{"compound": "Sc2AuGe", "space_group": "P21/m", "method": "r2SCAN", "K0 [GPa]": 101}
{"compound": "Pd₆InO₈", "space_group": "Fm-3m", "method": "r2SCAN", "K0 [GPa]": 162}
{"compound": "ScCuGa₅", "space_group": "P4/mmm", "method": "r2SCAN", "K0 [GPa]": 86}
{"compound": "NbFe₄Zn", "space_group": "F-43m", "method": "r2SCAN", "K0 [GPa]": 161}
{"compound": "UPtGe", "space_group": "Imm2", "method": "r2SCAN", "K0 [GPa]": 121}
{"compound": "TiNi₁₂Si₃", "space_group": "P4/mmm", "method": "r2SCAN", "K0 [GPa]": 233}
{"compound": "Ca₂CuAl₂", "space_group": "Immm", "method": "r2SCAN", "K0 [GPa]": 49}
{"compound": "La₃Al₂Ge₄", "space_group": "C2/m", "method": "r2SCAN", "K0 [GPa]": 71}
{"compound": "Y3Co2Pd", "space_group": "P4/mmm", "method": "r2SCAN", "K0 [GPa]": 83}
{"compound": "Sc₆Zn₅Al", "space_group": "Cmmm", "method": "r2SCAN", "K0 [GPa]": 82}
{"compound": "MgHg₄Te₅", "space_group": "P3m1", "method": "r2SCAN+rVV10", "K0 [GPa]": 42}
{"compound": "CaLa₂PtAl₃Ge₂", "space_group": "Amm2", "method": "r2SCAN", "K0 [GPa]": 75}
{"compound": "Nb₂V₃Mo₂", "space_group": "R-3m", "method": "r2SCAN", "K0 [GPa]": 186}
{"compound": "Ca₂GeN₂", "space_group": "Cmce", "method": "r2SCAN", "K0 [GPa]": 85}
{"compound": "Y4Sn2C", "space_group": "I4/mmm", "method": "r2SCAN", "K0 [GPa]": 72}
{"compound": "PdIrF₆", "space_group": "P-31c", "method": "r2SCAN", "K0 [GPa]": 52}
{"compound": "Rb₂AgBi", "space_group": "Cmcm", "method": "r2SCAN+rVV10", "K0 [GPa]": 17}
{"compound": "HfPdSi", "space_group": "Pnma", "method": "r2SCAN", "K0 [GPa]": 181}
{"compound": "La3As2Se", "space_group": "Immm", "method": "r2SCAN+rVV10", "K0 [GPa]": 74}
{"compound": "HgCr2S4", "space_group": "Fd-3m", "method": "r2SCAN", "K0 [GPa]": 89}
{"compound": "Ta₄Fe₄Si₇", "space_group": "I4/mmm", "method": "r2SCAN", "K0 [GPa]": 208}
{"compound": "Sr2NiUO6", "space_group": "P21/c", "method": "r2SCAN+U", "K0 [GPa]": 130}
{"compound": "Au₂S", "space_group": "P4/nmm", "observed": "Au2S (cubic cuprite-type, Pn-3m): bulk modulus = 16.4 GPa (powder, 300 K, diamond-anvil cell synchrotron XRD)", "method": "r2SCAN+rVV10", "K0 [GPa]": 36}
{"compound": "AgMn₂S₄", "space_group": "P2/m", "method": "r2SCAN", "K0 [GPa]": 50}